Simulation summary

With HSE06@PBE, we obtain for zinc-blende GaP (under 0.5 GPa) a computed minimum direct energy gap of 2.844 eV. In the lab, GaP (zincblende, F-43m) at ambient pressure shows a smallest direct gap of 2.8 eV (Γ15v to Γ1c).
Calculations on beta-cristobalite SiO₂ [No. 122] with HSE06@PBE yield a computed minimum direct energy gap of 7.723 eV. Experimentally, SiO2 (P42/mnm) has an optical gap of 8.75 eV (single crystal, 290 K, optical absorption threshold).
Calculations on InGaO₃ II (+1.6% strain along the [0001] axis, no transverse cell relaxation) with HSE06@PBE yield a computed minimum direct energy gap of 3.222 eV. In the lab, unstrained InGaO3 (β-Ga2O3 type, C2/m) shows a band gap of 3.3 eV (approximate).
With PBEsol, we obtain for Li₂CaSiO₄ [No. 121] a computed minimum direct energy gap of 5.864 eV.
Calculations on BaGaGeH [P3m1] with r²SCAN0 (remark: doubtful) yield a computed minimum direct energy gap of 1.621 eV.
With GW (G0W0@PBEsol), we obtain for zinc-blende CdTe a computed minimum direct energy gap of 1.386 eV. In experiments on it, the band gap is 1.45 eV (298 K).
Calculations on zinc-blende ZnO ((001)-plane biaxial strain: +2%, cell clamped out of plane) with GW (G0W0@PBE) yield a computed minimum direct energy gap of 1.650 eV. When unstrained ZnO (zinc blende, F-43m) is measured, the band gap is 3.27 eV.
Calculations on rock-salt RbCl [No. 225] with PBE0@PBE yield a computed minimum direct energy gap of 7.096 eV. In experiments on it, the band gap is 8.2 eV (NaCl type).
With HSE06@PBE, we obtain for AlB₂P₂As [No. 119] a computed minimum direct energy gap of 1.420 eV.
With r2SCAN, we obtain for ordered Al₀.₂₅Sc₀.₂₅In₀.₅N [No. 119] a computed minimum direct energy gap of 1.671 eV.
Calculations on phase III KNO₃ (under 4 GPa) with HSE06@PBE yield a computed minimum direct energy gap of 5.136 eV.
With PBEsol, we obtain for CaAlSiH [No. 156] (-1% biaxial strain parallel to (0001)) a computed minimum direct energy gap of 1.264 eV.
With GLLB-SC, we obtain for BaHgO2 [R-3m] a computed minimum direct energy gap of 5.053 eV.
With B3LYP, we obtain for B₂NP [No. 115] (+4.5% strain along the [001] axis, no transverse cell relaxation) a computed minimum direct energy gap of 2.397 eV.
With r²SCAN0, we obtain for PbTiO₃ [No. 99] (+1.5% biaxial strain parallel to (001)) a computed minimum direct energy gap of 4.227 eV.
Calculations on rock-salt MgSe with HSE06@PBE yield a computed minimum direct energy gap of 3.603 eV. Experimentally, MgSe (zinc blende, F-43m) has a band gap of 4.05 eV (300 K).